Computed values

r2SCAN run on Cr2Be3Si (chromium beryllium silicide) (space group P4_332), (111)-oriented surface finished: surface energy = 2.13 J/m²
r2SCAN run on Ce2ZrO6 (cerium zirconium oxide) (space group C2/c) finished: bulk modulus K = 155 GPa
r2SCAN run on Ba5Pt2Ga2O5 (barium platinum gallium oxide) (space group P4/mmm) finished: crystal density = 7.56 g/cc, E_hull (compound itself excluded from the hull) = 34 meV/atom, crystal binding energy relative to isolated atoms = 5.10 eV/atom, DOS at the Fermi level = 0.11 per eV per atom
r2SCAN run on Fe2As (space group P4/nmm) finished: atomic volume = 14.0 Å^3/atom; vs experiment: volume = 13.10 Å³/atom (diffraction)
r2SCAN run on Al4B4O14PbSr (space group P-1) finished: formation energy = -2.83 eV/atom
PBEsol run on ordered Ti3In0.5Ga0.5 (312) (space group Pm-3) finished: surface energy = 2.11 J/m²
r2SCAN run on BNNb2 (space group Cmcm) finished: formation energy = -1.06 eV/atom
PBEsol run on Zr2Ta2C3As (space group P63/mmc) finished: modulus of elasticity in shear = 148 GPa, elastic modulus (E) = 367 GPa
r2SCAN+rVV10 run on FHMg9O11Zn2 (space group P2_1/m) finished: formation energy = -2.73 eV/atom
r2SCAN run on B17Si3Ti10 (space group Cmcm), species: O2 finished: energy release (−ΔE) on reactive uptake of O2 = 9.01 eV per molecule, gravimetric O2 uptake in the first step = 6.4 %
r2SCAN+U run on ordered Cs0.25Rb0.75VF3 (space group Im-3m) finished: maximum magnetic moment on an individual atom = 2.29 Bohr magnetons, magnetisation μ_0M = 0.00 T, energetic preference for ferromagnetism over the lowest-lying alternative ordering = -30 meV per magnetic atom
r2SCAN run on ordered Ta0.5Nb0.5Au (space group P4mm) (remark: the magnetic order is undecided) finished: net magnetic moment μ = 0.00 Bohr magnetons per atom